{"formula": "triclinic CaGe2Bi2", "sg": "P-1, No. 2", "xc": "r2SCAN meta-GGA", "volume [Å³ per atom]": 29.3}
{"formula": "rhombohedral CaCu6MnTc8O24", "sg": "R3, No. 146", "xc": "r2SCAN+U+rVV10", "volume [Å³ per atom]": 10.4}
{"formula": "triclinic K3Na(SeS)(CO3)", "sg": "P1, No. 1", "xc": "r2SCAN meta-GGA", "volume [Å³ per atom]": 20.8}
{"formula": "monoclinic SrLa2Re4O12", "sg": "Pm, No. 6", "xc": "HSE06 hybrid DFT", "volume [Å³ per atom]": 12.8}
{"formula": "hexagonal Ti5NiSb3", "sg": "P63/mcm, No. 193", "xc": "r2SCAN meta-GGA", "volume [Å³ per atom]": 17.3}
{"formula": "In3O4", "sg": "P-1", "xc": "r2SCAN meta-GGA", "volume [Å³ per atom]": 13.7}
{"formula": "orthorhombic ScHfSi", "sg": "Pmc21, No. 26", "xc": "r2SCAN meta-GGA", "volume [Å³ per atom]": 19.4}
{"formula": "hexagonal Li2MgTi3Sb2Te3", "sg": "P63mc, No. 186", "xc": "r2SCAN meta-GGA", "volume [Å³ per atom]": 24.9}
{"formula": "Sc2Ag3Sb3", "sg": "Im-3m", "xc": "r2SCAN+rVV10", "volume [Å³ per atom]": 20.8}
{"formula": "orthorhombic LaMgTiN3", "sg": "Imm2, No. 44", "xc": "r2SCAN meta-GGA", "volume [Å³ per atom]": 12.8}
{"formula": "tetragonal Ta3AgSi", "sg": "P4/mbm, No. 127", "xc": "r2SCAN meta-GGA", "volume [Å³ per atom]": 17.4}
{"formula": "rhombohedral ScTiCN", "sg": "R3m, No. 160", "xc": "r2SCAN meta-GGA", "volume [Å³ per atom]": 10.8}
{"formula": "trigonal Cu6Sn", "sg": "P-3, No. 147", "xc": "r2SCAN meta-GGA", "volume [Å³ per atom]": 13.7}
{"formula": "rhombohedral ordered AlGe0.5Si0.5Te3", "sg": "R3, No. 146", "xc": "r2SCAN+rVV10", "volume [Å³ per atom]": 29.2}
{"formula": "monoclinic CaMnTiN3", "sg": "C2/m, No. 12", "xc": "r2SCAN meta-GGA", "volume [Å³ per atom]": 11.6}
{"formula": "tetragonal NbFe2Rh3", "sg": "P4/mmm, No. 123", "xc": "r2SCAN meta-GGA", "volume [Å³ per atom]": 13.8}
{"formula": "NbWO5", "sg": "P2/m", "xc": "r2SCAN+U", "volume [Å³ per atom]": 13.6}
{"formula": "orthorhombic ZrOSe", "sg": "Pnma, No. 62", "xc": "r2SCAN+rVV10", "volume [Å³ per atom]": 18.2}
{"formula": "orthorhombic RuIr2O7", "sg": "C2221, No. 20", "xc": "r2SCAN+rVV10", "volume [Å³ per atom]": 10.4}
{"formula": "Bh-ordered CoPt", "xc": "r2SCAN meta-GGA", "volume [Å³ per atom]": 13.4, "observed": "CoPt (P4/mmm): volume = 13.34 Å³/atom (diffraction)"}
{"formula": "CaIr3", "sg": "P3m1", "xc": "r2SCAN meta-GGA", "volume [Å³ per atom]": 17.0}
{"formula": "rhombohedral FeNi3Ge4", "sg": "R3, No. 146", "xc": "r2SCAN meta-GGA", "volume [Å³ per atom]": 12.7}
{"formula": "tetragonal Co4Be3Ga2", "sg": "P4/mmm, No. 123", "xc": "r2SCAN meta-GGA", "volume [Å³ per atom]": 10.3}
{"formula": "monoclinic ordered Cd0.5Zn0.5SnSb2", "sg": "Pc, No. 7", "xc": "r2SCAN+rVV10", "volume [Å³ per atom]": 32.7}